Calculated properties

Formula & Symmetry & System & Method & Remark & Volume [Å³/atom] & lab value \\
\hline
Bi$_{3}$O$_{4}$At & P4/mmm, tetragonal & - & r2SCAN & - & 19.8 & - \\
TaHf$_{2}$C$_{2}$N & Imm2, orthorhombic & - & r2SCAN & - & 11.7 & - \\
In$_{2}$Ti$_{6}$O & Fm$\bar{3}$m, cubic & - & PBEsol & - & 15.6 & - \\
NbLi$_{3}$S$_{2}$Se$_{2}$ & Cc, monoclinic & Cc configuration, 67% heteroatomic pairs & MACE-MPA-0+D3(BJ) (machine-learned potential) & - & 27.4 & - \\
C$_{6}$H$_{6}$N$_{2}$O$_{4}$S & Cc, monoclinic & - & MACE-MPA-0+D3(BJ) (machine-learned potential) & doubtful: it relaxed to a cell whose proportions differ from the given one's by over 8% & 10.9 & volume = 10.65 Å³/atom (291 K, diffraction) \\
AgRu$_{3}$Ti$_{8}$ & P4/mmm, tetragonal & - & HSE06 & - & 15.6 & - \\
Sc$_{6}$CSb & R$\bar{3}$, rhombohedral & - & PBEsol & - & 20.5 & - \\
AuC$_{2}$N$_{3}$ & Cmcm, orthorhombic & - & LDA & - & 12.4 & - \\
MoSc$_{6}$O$_{12}$ & R$\bar{3}$, rhombohedral & - & PBEsol0 & - & 11.0 & - \\
Ni$_{3}$Co & P$\bar{6}$m2, hexagonal & (0001) biaxial strain, ε = +0.5% & CHGNet 0.3.0 (machine-learned potential) & - & 10.9 & - \\
CoCu3Al6 & P3m1 & - & LAK & - & 14.5 & - \\
CoZnRbH$_{6}$ & P312, trigonal & - & PBEsol & - & 11.1 & - \\
SnAlAuSe$_{4}$ & I$\bar{4}$, tetragonal & - & MACE-MPA-0 (machine-learned potential) & - & 27.4 & - \\
Mn$_{3}$N$_{2}$ & I4/mmm, tetragonal & -3% uniaxial deformation along [001] & PET-OMat-S (machine-learned potential) & not the ground state & 9.6 & - \\
PtPd$_{2}$Yb & P4/mmm, tetragonal & (001) biaxial strain, ε = +1.6% & r2SCAN & doubtful & 17.1 & - \\
Al$_{3}$PtNb$_{2}$ & R$\bar{3}$m, rhombohedral & - & r²SCAN+SOC & - & 15.6 & - \\
Fe$_{4}$MnV$_{5}$ & P4/mmm, tetragonal & (001) biaxial strain, ε = +1.5% & CHGNet 0.3.0 (machine-learned potential) & - & 12.0 & - \\
Al$_{3}$Cu$_{2}$Rh & P$\bar{3}$m1, trigonal & - & BEEF-vdW & - & 13.5 & - \\
InFe$_{7}$N$_{2}$ & Fm$\bar{3}$m, cubic & (001) biaxial strain, ε = +0.75% & PET-OMat-S (machine-learned potential) & - & 11.4 & - \\
GaNi$_{2}$S$_{4}$ & Fd$\bar{3}$m, cubic & - & LDA & - & 15.6 & - \\
Ba2YAgO4 & P4/mmm & - & r2SCAN & - & 20.1 & - \\
GaAlSe$_{2}$ & Cm, monoclinic & - & HSE06+D3 & - & 25.3 & - \\
SnVS$_{3}$Se & P3m1, trigonal & - & HSE06+D3(BJ) & - & 19.5 & - \\
Au$_{4}$NiY & F$\bar{4}$3m, cubic & - & r2SCAN & - & 18.8 & - \\
Cd2Hg2SSe3 & P3m1 & - & WC & - & 27.7 & - \\
Al$_{2}$Ag$_{5}$ & C2/c, monoclinic & - & r2SCAN & - & 16.6 & - \\
Y4SnN5 & I4/m & - & PET-MAD-S 1.6 (machine-learned potential) & - & 14.6 & - \\
Hg$_{3}$Ta & P$\bar{6}$m2, hexagonal & - & PET-OMat-S (machine-learned potential) & - & 21.5 & - \\
NbPbNO$_{2}$ & P4/mmm, tetragonal & pressure: 12 GPa & PBEsol & - & 12.5 & - \\
PbCo$_{2}$Mg$_{2}$ & P4/mbm, tetragonal & - & PBEsol & - & 16.9 & - \\
A15 InNb$_{3}$ & - & -0.75% uniaxial deformation along [110] & PBEsol & - & 18.2 & unstrained InNb3 (Pm-3n): volume = 18.64 Å³/atom (diffraction) \\
Ga$_{2}$Au$_{2}$Pd$_{3}$ & C2/m, monoclinic & - & PBEsol & - & 15.6 & - \\